Calculated properties

Formula & Space group & Case & Method & Volume [Å³/atom] & expt. \\
\hline
tetragonal LaCoPtSi₂ & P4/nmm, No. 129 & FM spin arrangement & PBEsol & 17 & - \\
monoclinic Zr₂Ti₂Ge₃ & C2/m, No. 12 & - & r2SCAN & 20 & - \\
Co4IrPtNi2Al8 & Fmm2 & - & PBEsol & 12 & - \\
tetragonal Sc₄CSb₂ & I4/mmm, No. 139 & - & OFR2 & 21 & - \\
trigonal Ti₂N₂Te & P-3m1, No. 164 & - & HSE06 & 14 & - \\
orthorhombic YLuAu₆ & Pmm2, No. 25 & under uniaxial strain of +1.5% in the [001] direction & PET-OMat-S (machine-learned potential) & 20 & - \\
C15 Au₂Pb & - & (001) plane strained biaxially by -1.5% & r2SCAN & 22 & unstrained Au2Pb (Fd-3m): volume 20.75 Å³/atom (diffraction) \\
trigonal ordered Sn₀.₅Si₀.₃₇₅Ge₀.₁₂₅ & P3m1, No. 156 & (0001) plane strained biaxially by -0.75% & PBEsol & 27 & - \\